rhombohedral In2PAs (space group R3m) was studied in r2SCAN+D4, where its calculated smallest direct gap equals 0.505 eV.
SiC (space group Cm) was studied in DFT-PBEsol, where its volume equals 11.0 Å³/atom. As measured, SiC (R3m) has a volume of 10.33 Å³/atom (diffraction).
Within BLYP, willemite-II Si3N4 is found to have a volume of 10.1 Å³/atom. When Si3N4 (P63/m) is measured, the volume is 10.39 Å³/atom (150 K, diffraction).
A (010) slab of monoclinic GeSe2O6 (space group P2_1/c) (film 7.0 angstroms in thickness) was studied in DFT-r2SCAN, where its surface energy equals 0.81 J/m2.
A sheet of Ga2SeS (space group Cm) (2 layers) was studied in PBE+D3(BJ) (remark: doubtful), where its hole mass (harmonic mean over directions) equals 2.930 m_e.
A free-standing 2D crystal of monoclinic HfSSe (space group Cm) (2 ML) was studied in MACE-MPA-0+D3(BJ) (machine-learned potential), where its cleavage energy equals 0.44 J/m2.
The neutral Sn self-interstitial (Sn_i) in alpha-SnO (32-atom supercell, O-rich conditions) was studied in PBE+D3(BJ), where its formation energy equals 6.55 eV.
Within DFT-PBEsol, Ga substituting for As in Na2MnCoAs2 (space group P-4m2) (1 in 8) is found to have a density of states within about 0.4 eV of the Fermi level of 0.537 states/eV per atom and a spin polarisation near the Fermi level of -7.14 %.
Within DFT (LDA), a (001) slab of monoclinic CoPdSi2 (space group P2_1) (film 4.6 angstroms in thickness) is found to have a density of states within about 0.2 eV of the Fermi level of 0.511 states/eV per atom.
Within RPBE, a (100) slab of monoclinic Ti2Mo3 (space group C2/m) (film 12.7 angstroms in thickness) (remark: doubtful: it includes the strain energy of another functional's geometry) is found to have a surface energy of 2.31 J/m2.
A neutral N vacancy (V_N) in tetragonal InAlN2 (space group I-42d) (periodic cell with 32 atoms) was studied in DFT-r2SCAN, where its largest shift of a host atom equals 0.197 Å.
A sheet of WSSe (space group P3m1) (4 layers) was studied in PBE+D3(BJ), where its cleavage energy equals 0.65 J/m2.